Q: What does DFT-PBE give for Nd3Ni6Al2 (Im-3m)?
A: The average volume per atom is 17.0 Å^3/atom.

Task: estimate the DFT-PBEsol result for ordered HgSe0.8Te0.2 (I-4m2).
Answer: average volume per atom 30.1 Å^3/atom

Q: What does DFT-PBEsol give for Fe2CoNi (I-4m2) (+1.2% uniaxial strain along [110])?
A: The average volume per atom is 10.9 Å^3/atom.

Task: estimate the PBE+D3(BJ) result for ordered Zr0.5Ti0.5SSe (P3m1) (under biaxial strain of -1% in the (0001) plane).
Answer: average volume per atom 20.8 Å^3/atom

Q: What does MACE-MPA-0 (machine-learned potential) give for PtSi (Pmmn)?
A: The average volume per atom is 14.4 Å^3/atom.
When PtSi (Pnma) is measured, the volume is 14.79 Å³/atom (diffraction).

Q: What does DFT-r2SCAN give for MnAl2O4 spinel (Fd-3m)?
A: The average volume per atom is 9.8 Å^3/atom.

Task: estimate the DFT-r2SCAN result for Zr2CSe MAX phase.
Answer: average volume per atom 16.5 Å^3/atom

Q: What does PBE+U give for CuNiMnO4 (Cmcm)?
A: The average volume per atom is 11.0 Å^3/atom.